Calculated properties

DFT-PBEsol run on nitratine (NaNO3) (remark: without LO-TO splitting) finished: highest optical phonon frequency at Γ = 1412 1/cm [observed: NaNO3 (R-3c): highest zone-centre phonon = 1384 cm⁻¹ (powder, film, micro-Raman)]
PET-OMAD-S (machine-learned potential) run on AuCu3-type YSn3 (space group Pm-3m, no. 221) (remark: without LO-TO splitting) finished: highest optical phonon frequency at Γ = 151 1/cm
PET-OMAD-S (machine-learned potential) run on B2 RhAl, under an applied pressure of 1.5 GPa (remark: without LO-TO splitting) finished: highest optical phonon frequency at Γ = 286 1/cm
PET-OMAD-S (machine-learned potential) run on VWC (space group Pmn21, no. 31) (remark: without LO-TO splitting) finished: highest optical phonon frequency at Γ = 720 1/cm
PET-OMAD-S (machine-learned potential) run on W4Ti (space group R-3m, no. 166) (remark: without LO-TO splitting) finished: highest optical phonon frequency at Γ = 277 1/cm
PET-OMAD-S (machine-learned potential) run on In3AlP4 (space group P3m1, no. 156) (remark: without LO-TO splitting) finished: highest optical phonon frequency at Γ = 418 1/cm
PBE+D4 run on B2AsSb (space group P-4m2, no. 115), biaxially strained by +2.4% in the (001) plane (remark: without LO-TO splitting) finished: highest optical phonon frequency at Γ = 652 1/cm
PET-OMAD-S (machine-learned potential) run on zinc-blende ZnSe, under an applied pressure of 1 GPa (remark: without LO-TO splitting) finished: highest optical phonon frequency at Γ = 213 1/cm [observed: ZnSe (zincblende, F-43m) at ambient pressure: highest zone-centre phonon = 207 cm⁻¹ (Raman scattering)]
SevenNet-l3i5 (machine-learned potential) run on CuZn2O3 (space group I4/mmm, no. 139) (remark: without LO-TO splitting) finished: highest optical phonon frequency at Γ = 396 1/cm
DFT-PBEsol run on TaW2 (space group I4/mmm) (remark: without LO-TO splitting) finished: highest optical phonon frequency at Γ = 210 1/cm
DFT (LDA) run on CaCu5 (space group P6/mmm, no. 191) (remark: without LO-TO splitting) finished: highest optical phonon frequency at Γ = 282 1/cm
PET-OMAD-S (machine-learned potential) run on AgInSe2 (space group R-3m, no. 166) (remark: without LO-TO splitting) finished: highest optical phonon frequency at Γ = 158 1/cm [observed: AgInSe2 (I-42d): highest zone-centre phonon = 219 cm⁻¹ (single crystal, polarised far-infrared reflectivity at room temperature)]